r2SCAN+SOC + Boltzmann transport with a constant relaxation time gives TaRuP (space group Pnma) (r2SCAN structure, axes b < a < c) (remark: the same calculation in r2SCAN missed its lab check on Hall coefficients for a constant mean free path; a component's sign depends on the scattering that is assumed; so anisotropic that a polycrystal's value can lie far from the mean) an ordinary RH (B ∥ a, B → 0, 295 K) of 1.43 ×10⁻¹⁰ m³/C, a weak-field ordinary Hall coefficient at 295 K with the magnetic field along the b axis of -9.93 ×10⁻¹⁰ m³/C, an ordinary part of the weak-field Hall coefficient at 295 K for H//c (RH < 0 if electron-like) of -16.8 ×10⁻¹⁰ m³/C and a directional mean of the ordinary Hall coefficient for ωcτ ≪ 1 at 295 K (RH < 0 for electrons) of -8.42 ×10⁻¹⁰ m³/C.

a collision-limit estimate on CCSD(T)//PBE0-D3(BJ) predicts that the gas-phase reaction [ZnCl(NEtMe)]2 → 2 ZnCl(NEtMe) (remark: not checked against measurements) has an upper bound on log10(k∞/s⁻¹) at 200 °C of -1.8, an upper bound on log10(k∞/s⁻¹) at 300 °C of 2.1 and an upper bound on log10(k∞/s⁻¹) at 400 °C of 4.8.

a collision-limit estimate on CCSD(T)//PBE0-D3(BJ) gives the gas-phase reaction SnH3(OiPr) → SnH3 + OiPr (remark: not checked against measurements) an upper bound on log10(k∞/s⁻¹) at 200 °C of -18.7, an upper bound on log10(k∞/s⁻¹) at 300 °C of -12.2 and an upper bound on log10(k∞/s⁻¹) at 400 °C of -7.7.

r²SCAN predicts that H at the coincidence boundary between Ir (111) and Ti (0001) (most favorable interstitial site, one solute per 1.02 nm² of interface, 16:13 coincidence of surface cells, twist angle 13.9°, in-plane strains of 2.7% and 2.7% in Ti) (remark: not checked against measurements; an idealized interface, with no sites tried inside the Ti; the interface's composition is only metastable; a lower structure may exist) has a solute binding energy relative to an interstitial site in bulk Ir, negative if bound of -1.90 eV.

LAK on r2SCAN geometries predicts that an O atom (bonded to 1 In, 1 Ga and 1 Zn; 2.92 Å from the defect) at interstitial H (charge +1; as a hydroxyl; nearest metals Zn at 2.3 Å, Zn at 2.4 Å, In at 2.7 Å, In at 2.8 Å and Ga at 2.9 Å) in In-Ga-Zn oxide (amorphous, 4:2:3 metal atomic ratio) (remark: such values missed their lab check; a learned potential made the glass; the structure isn't a minimum in HSE06; includes a lasting rearrangement of the glass) has a ¹⁷O quadrupolar coupling constant C_Q of 4.91 MHz.

r2SCAN+SOC + Boltzmann transport predicts that ordered PtCd0.5Zn0.5 (space group P4/mmm, no. 123) (remark: the same calculation in r2SCAN missed its lab check) has an a-axis electron mean free path at 295 K, ρλ/ρph of 30.5 nm, a phonon-limited electron mean free path at 295 K along the c axis, calculated as ρλ divided by the phonon-limited resistivity of 32.3 nm, a current-weighted electron MFP along a at 295 K of 32.6 nm and a current-weighted electron mean free path along the c axis at 295 K of 34.0 nm.

RPBE//r2SCAN+rVV10 predicts that Si(110) terminated with 1 ML H (one per top Si atom) and carrying an extra 3.2 H/nm² (1.25 nm² surface cell) (remark: a rebuilt layer, which a real surface needn't reach; r2SCAN+rVV10 missed its lab check on level shifts) has a modification-induced vacuum level shift, measured against the potential deep inside the slab of 0.05 eV.

r²SCAN predicts that CaPdIn2 (space group Cmcm) (axes a < c < b) has a unit cell dimension a of 4.475 Å, a unit-cell parameter b of 10.411 Å and a lattice parameter c of 7.807 Å. Experiment gives CaPdIn2 (Cmcm) a = 4.444, b = 10.38, c = 7.813 Å (single crystal, single-crystal X-ray diffraction, on the paper's own axes).

ωB97M-V//r2SCAN+rVV10 predicts that the reaction O-H* + MoF6 → O-MoF5* + HF on amorphous Ta2O5 with 4.7 OH per nm² (1.27 nm² cell) (remark: r2SCAN+rVV10 missed its lab check on barriers; a lower path may exist; a proton moves first, over the path's highest saddle; one patch of a glass that a learned potential made; the slab has a lower form) has a transition-state energy of a proton's move on adsorption (relative to the separated reactants) of -0.68 eV.

harmonic transition-state theory on rev-vdW-DF2 gives AlH(CH3)Cl* → Al(CH3)Cl* + H* on the Al-terminated Al3Ta(110) surface (remark: this method missed its lab check on barriers) a log10 k_fwd (s⁻¹) at 200 °C of 7.0, a log10 k_fwd (s⁻¹) at 300 °C of 8.2, a log10 k_fwd (s⁻¹) at 400 °C of 9.1 and a log10 of the fraction of gas-phase collisions with the surface that lead to reaction at 300 °C of 0.0.

r2SCAN-D4//ωB97X-D3(BJ) gives dissociative electron capture by gaseous SiClBr2I to give SiClBr2 + I⁻ (remark: not checked against measurements) a thermodynamic threshold (T = 0 K) of -0.14 eV.

HSE06-D3(BJ)//r2SCAN+rVV10 gives the reaction [C4H11O2Si]* + Ru(tmm)(CO)3 → [C4H11O2Si]Ru(tmm)(CO)2* + CO (Ru(tmm)(CO)3 = tricarbonyl(trimethylenemethane)ruthenium) at a full inhibitor layer of butyltrihydroxysilane (bound by Si(nBu)(OH)3 + H* → SiC4H11O2* + H2O; 2.8 per nm²) on amorphous SiO2 film surface with an areal OH density of 4.1/nm² (1.45 nm² supercell) (remark: not checked against measurements; one patch of a glass that a learned potential made; the separated products may be too high; the slab has a lower form) a reaction energy between isolated reactants and isolated products of 0.91 eV.